| crystal | symmetry | system | experimental value | theory | remark | result |
|---|---|---|---|---|---|---|
| TiHf2NbO8 | P2, monoclinic | - | - | SCAN | doubtful: it includes the strain energy of another functional's geometry | E_f -3.47 eV/atom |
| Cd2SeTe | R-3m, rhombohedral | - | - | PET-MAD-S 1.6 (machine-learned potential) | without LO-TO splitting | highest Γ-point phonon frequency 141 cm^-1 |
| Al2PAs | P-4m2 | - | - | GFN1-xTB (tight binding) | - | frequency of the lowest Γ-point optical mode (negative values denote imaginary frequencies) 85.89 cm^-1 |
| zinc monoxide | F-43m, cubic | - | band gap 3.27 eV (zinc blende) | PBEsol+U | - | calculated minimum direct band gap 1.811 eV |
| Hf3NbO8 | Pmm2, orthorhombic | uniaxial [001] strain of -2.25%, laterally clamped | - | DFT (PBE) | - | mean nearest-neighbor separation 2.059 angstrom; minimum first-shell distance around Nb 2.040 angstrom; longest Nb–X distance (X = first-shell neighbor) 2.050 angstrom |
| Ba2SrTi3O9 | Amm2, orthorhombic | - | - | DFT (PBEsol) | - | volume per atom 12.4 Å³/atom |
| Ag4Bi | Ccce, orthorhombic | pressurized to 1.5 GPa | - | DFT (r2SCAN) | - | DOS near E_F (about ±0.2 eV) 0.299 states/eV per atom |
| Zn5S3SeTe | R3m, rhombohedral | - | - | DFT-LDA | - | frequency of the lowest Γ-point optical mode (negative values denote imaginary frequencies) 35.07 cm^-1 |
| FeSe | - | sheet, +1.5% biaxial strain in its plane | - | MACE-MPA-0 (machine-learned potential) | - | strain energy per atom 2.554 meV per atom; mean in-plane 2D stress (positive = tensile) 0.799 N/m |
| dicopper tin trisulfide | Cm, monoclinic | uniaxial [100] strain of +2%, laterally clamped | - | DFT-LDA | - | DOS near E_F (about ±0.4 eV) 0.376 states/eV per atom |
| diantimony tritelluride | R-3m, rhombohedral | - | - | r2SCAN+rVV10 | - | calculated minimum direct band gap 0.300 eV |
| BiSbSe2Te | C2/m | -2% uniaxial strain along [001] | - | PBE+D3(BJ) | - | strain energy per atom 2.055 meV per atom; stress along the uniaxial loading direction (positive for tension) -1.120 GPa |
| InGaO2 | - | two-dimensional crystal | - | DFT (PBEsol) | doubtful | E_vac − E_CBM 5.49 eV |
| CaZnNI | R3m, rhombohedral | - | - | SCAN | - | calculated band gap E_g 0.60 eV |
| LaLuO3 | R-3c | - | - | DFT (PBEsol) | without LO-TO splitting | highest Γ-point phonon frequency 654 cm^-1 |
| Nb2Se3 | P21/m, monoclinic | -1.5% equibiaxial strain in (001) | Nb2Se3 (P21/m): a = 6.503, b = 3.434, c = 9.215 Å (diffraction, on the paper's own axes); unstrained Nb2Se3 (Mo2S3 type, P21/m): density 7.012 g/cm³ (X-ray density, X-ray diffraction) | DFT (r2SCAN) | - | lattice constant a 6.501 angstrom; cell length b 3.417 angstrom; c 9.357 angstrom; mass per unit volume 6.946 g cm⁻³; mean nearest-neighbor separation 2.573 angstrom; minimum first-shell distance around Nb 2.510 angstrom |